Compound & Space group & Case & experimental value & Functional & Remark & Result \\
\hline
AlBNP & Cm & - & - & rev-vdW-DF2 & - & density of states within about 0.2 eV of the Fermi energy 0.098 states/eV per atom \\
LaY3Al8 & C2/m & - & - & PBE & - & calculated density 4.120 g/cc; mean NN distance 2.936 Å; cell parameter a 11.20 Å; unit cell dimension b 11.25 Å; lattice constant c 9.698 Å; conventional-cell β 125.0 deg \\
ScCuSTe & Pmm2 & - & - & PET-OMat-S (machine-learned potential) & - & B0 35 GPa \\
In2PAs & R3m & - & - & mBJ & - & theoretical electronic band gap 0.75 eV \\
TaWN2 & P-6m2 & - & - & PET-MAD-S 1.6 (machine-learned potential) & - & volume per atom 10.5 Å^3/atom \\
TaMoS4 & Cm & - & - & LDA & - & theoretical electronic band gap 0.00 eV \\
InAlSe3 & R3c & - & - & MACE-MPA-0 (machine-learned potential) & - & volume per atom 23.4 Å^3/atom \\
ScGeInTe4 & I-4m2 & - & - & BLYP & - & theoretical electronic band gap 0.00 eV \\
ZrTaCN & P4/mmm & - & - & PBEsol & - & volume per atom 11.4 Å^3/atom \\
CrMoO6 & Amm2 & - & - & PBE & doubtful: it includes the strain energy of another functional's geometry & E_f -1.58 eV/atom \\
Ba2InSbSe5 & Cmc21 & - & volume 29.56 Å³/atom (153 K, diffraction) & CHGNet 0.3.0 (machine-learned potential) & - & volume per atom 31.5 Å^3/atom \\
CsK2Gd3F12 & Cm & - & - & PBE+U & - & cell parameter a 12.96 Å; unit cell dimension b 7.181 Å; lattice constant c 7.504 Å; conventional-cell β 120.6 deg \\
cubic mercury difluoride & - & - & bulk modulus 94.4 GPa (powder, high-pressure X-ray diffraction) & PBEsol & - & B0 100 GPa \\
divanadium nitride & R-3m & on the lattice of Mo2N & - & LAK & - & density of states within about 0.2 eV of the Fermi energy 0.933 states/eV per atom; mean magnitude of the group velocity on the Fermi surface 2.616 10⁵ m/s \\
wurtzite InN & P63mc & +1.2% biaxial strain in the (0001) plane & - & PET-OMat-S (machine-learned potential) & - & strain energy 3.132 meV per atom; average in-plane stress (tensile positive) 2.614 GPa \\
WSeO6 & P4/mmm & at 3 GPa & - & PBEsol & - & volume per atom 12.3 Å^3/atom \\